DFT results

| Compound | Symmetry | Method | Result | experiment |
|---|---|---|---|---|
| AgGaSSe | Cc | LDA | energy of formation -0.48 eV per atom | - |
| AuGa$_2$ | Fm$\bar{3}$m | PBE | volume 19.9 Å³ per atom | volume = 18.57 Å³/atom (diffraction) |